Crystal  Space group  System  Theory  Remark  Result  measured
CsPbClI2  Pmmm  -  PET-OMAD-S (machine-learned potential)  without LO-TO splitting  highest phonon wavenumber at q = 0 (without LO–TO splitting) 119 cm⁻¹  -
simple cubic bismuth  -  -  DFT-PBEsol  -  average volume per atom 33.5 Å3/atom  Bi (R-3m): volume 35.38 Å³/atom (diffraction)
ZrTiMo$_{2}$Si$_{4}$  Pmm2, no. 25  uniaxial strain ∥ [001]: +2%  LDA (VWN)  -  computed band gap E$_{g}$ 0.00 eV  -
Mg5ZnSe6  P4/mmm  -  PBE+D3  -  formation energy -1.21 eV per atom  -
ZnHgSeTe  R3m, no. 160  -  DFT (LDA)  -  average volume per atom 27.9 Å3/atom  -
GaSn$_{3}$  Fm$\bar{3}$m, no. 225  -  TPSS  -  computed band gap E$_{g}$ 0.00 eV  -
GaInPSb  R3m  +0.8% uniaxial strain along [0001]  revPBE+D3  -  average volume per atom 27.6 Å3/atom  -
Li$_{2}$Fe$_{2}$PAs  P4mm, no. 99  antiferromagnetic order between adjacent (100) planes  LAK  -  average DOS within approximately ±0.4 eV of the Fermi level 0.500 states/eV per atom; largest local spin magnetic moment μ$_{spin}$ 2.359 μB  -
WSSe  P-6m2  -  PET-MAD-S 1.6+D3(BJ) (machine-learned potential)  -  average volume per atom 19.3 Å3/atom  -
Fe4CoPt2Ni  Amm2  -  DFT-PBEsol  -  net magnetization 1.68 μB/atom  -
WZrS$_{2}$Se$_{2}$  P3m1, no. 156  -  DFT (LDA)  doubtful  average DOS within approximately ±0.2 eV of the Fermi level 0.199 states/eV per atom  -
FeCo3  Pmm2  -  DFT-PBE  -  net magnetization 1.82 μB/atom  -
Li2RhGa  F-43m  -  rev-vdW-DF2  -  average DOS within approximately ±0.2 eV of the Fermi level 0.337 states/eV per atom; Fermi velocity averaged over the Fermi surface 7.660 10⁵ m/s  -
TiTaC$_{2}$  R$\bar{3}$m, no. 166  +1% (0001) biaxial strain  DFT-PBE  -  computed band gap E$_{g}$ 0.00 eV  -
In$_{4}$AlPAs$_{4}$  Cm, no. 8  -3% (010) biaxial strain  PET-OMAD-S (machine-learned potential)  -  average volume per atom 25.5 Å3/atom  -
ordered Ga$_{0.25}$Al$_{0.75}$As  Amm2, no. 38  uniaxial strain ∥ [100]: +1.5%  DFT-PBEsol  -  softest optical mode frequency at q = 0 (negative if unstable) 63.07 cm⁻¹  -